First-principles data

[DFT-r2SCAN] orthorhombic Cu2HgGeSe2Te2 [Fmm2], +1.6% biaxial strain in the (010) plane: a-axis length = 8.614 Å, b lattice parameter = 8.417 Å, unit-cell parameter c = 11.68 Å, crystal density = 6.383 g/cm³, mean nearest-neighbour (NN) spacing = 2.521 Å, minimum first-shell distance around Te = 2.576 Å
[DFT (LDA)] rhombohedral GeI2 [R-3m]: V/N = 34 Å^3/atom [measured: GeI2 (P-6m2): volume = 32.94 Å³/atom (diffraction)]
[MACE-MPA-0 (machine-learned potential)] Sc2SbO2 [I4/mmm]: K0 = 84 GPa
[DFT-r2SCAN] Cd6S5Se [Pmm2]: E_form = -0.8 eV/atom
[rVV10] LaHAt2 [P63/mmc]: single-crystal elastic constant C33 = 36.38 GPa, single-crystal elastic constant C44 = 8.35 GPa, polycrystalline Poisson's ratio ν (Hill average) = 0.265
[PBEsol on HSE06 bands+SOC] CsRbCa2As2 [P4mm]: mean mobility of electrons over crystal directions at 300 K = 130.3 cm² V⁻¹ s⁻¹, in-plane (basal) electron mobility at 300 K = 134.6 cm² V⁻¹ s⁻¹, electron mobility parallel to c at 300 K = 121.6 cm² V⁻¹ s⁻¹
[DFT-r2SCAN] hexagonal MgCdI2 [P63/mmc]: crystal density = 3.758 g/cm³, mean nearest-neighbour (NN) spacing = 3.223 Å, a-axis length = 4.131 Å, Cd-site bond length averaged over the 8 nearest neighbours = 4.137 Å
[HISS] rhombohedral CaCe2ZrO6 [R-3]: total magnetic moment per atom = 0.2 μ_B/atom
[r²SCAN+D3(BJ)] 1T-VSe2 [P-3m1]: total magnetic moment per atom = 0.4 μ_B/atom
[DFT-HSE06] hexagonal Zr4RuAlN2 [P-6m2]: DOS near EF (about ±0.2 eV) = 0.374 states/eV per atom
[DFT (LDA)] InAlSb2 [P-4m2], +1.6% biaxial strain in the (001) plane: V/N = 31 Å^3/atom
[DFT-HSE06] triclinic Sr2In2Si2PN5 [P1]: computed smallest direct gap = 2.599 eV
[DFT-HSE06] monoclinic RaS2 [C2/c], +1.6% biaxial strain in the (001) plane (remark: without LO-TO splitting): top zone-centre optical mode = 491 cm-1
[DFT-r2SCAN] tetragonal MgLaCuGa2 [I-4m2]: (ρλ)_c = 11.59 10⁻¹⁶ Ω m²
[DFT-PBEsol] orthorhombic PdPtSn2 [Pmn21]: DOS near EF (about ±0.4 eV) = 0.270 states/eV per atom, Γ-point frequency of the computational cell's topmost phonon branch = 193.4 cm-1, PdSn–PtSn mixing energy (Pnma endmembers as reference) = -11.59 meV per atom
[DFT-PBEsol] hexagonal Zr3IrGa5 [P-62m]: frequency of the lowest Γ-point optical mode (negative values denote imaginary frequencies) = 116.3 cm-1, ρph(300 K) in the ab plane = 55.35 μΩ·cm, ρc (phonon-limited, 300 K) = 37.38 μΩ·cm, electron-phonon coupling constant λ = 0.353, mean free path of electrons at 300 K = 5.352 nm
[DFT-PBEsol] LaHf2Zn [P4/mmm] (remark: doubtful): ħω_p,c = 2.923 eV
[r²SCAN+D3(BJ)] trigonal TiPtS3Se [P3m1], -1.6% biaxial strain in the (0001) plane (remark: without LO-TO splitting): top zone-centre optical mode = 378 cm-1
[r²SCAN+D3(BJ)+SOC] rhombohedral Mg2HgZn2Te5 [R3m]: E_form = -0.6 eV/atom
[DFT-PBEsol] Ti2CN [Cmc21] (remark: doubtful): ρ(300 K) = 95 μΩ·cm
[DFT-r2SCAN] Be2ZnSSe2 [Cmc21]: E_form = -1.0 eV/atom
[DFT-PBEsol] tetragonal Ag2CdVTe4 [I-42m]: V/N = 30 Å^3/atom
[DFT-PBEsol] monoclinic ZrTa3SiGe3Te4 [Cm] (remark: doubtful: it includes the strain energy of another functional's geometry): ZrTa3Si4Te4–ZrTa3Ge4Te4 mixing energy (I4mm endmembers as reference) = 3.213 meV per atom
[DFT-r2SCAN] tetragonal Y4Zr4Pb3Sb [I4mm]: V/N = 27 Å^3/atom
[GFN1-xTB (tight binding)] hexagonal GeSiC2 [P-6m2], +1.5% uniaxial strain along [1-100], other dimensions held (remark: doubtful: it relaxed to a cell whose proportions differ from the given one's by over 8%): E_strained − E_unstrained = 4.773 meV per atom, uniaxial normal stress (compression negative) = 5.530 GPa
[DFT-r2SCAN] Ca5Se4Te [I4/m]: reciprocal of the direction-averaged inverse hole effective mass = 0.421 m₀
[MS1] zircon-type ThSiO4: computed VBM–CBM gap = 5.5 eV
[DFT-r2SCAN] monoclinic Ge5STe4 [C2/m]: V/N = 25 Å^3/atom
[DFT-r2SCAN] Mo5RuCuAl [Pmm2]: electron-phonon coupling constant λ = 0.520, mean free path of electrons at 300 K = 3.930 nm
[r²SCAN+rVV10] rhombohedral Hf2CdC [R-3m]: E_form = -0.7 eV/atom
[MEAM (force field)] orthorhombic VPd [Pmma], +1.5% uniaxial strain along [100] (remark: without LO-TO splitting): top zone-centre optical mode = 257 cm-1
[DFT-r2SCAN] tetragonal In3Al2N5 [I-4m2]: V/N = 13 Å^3/atom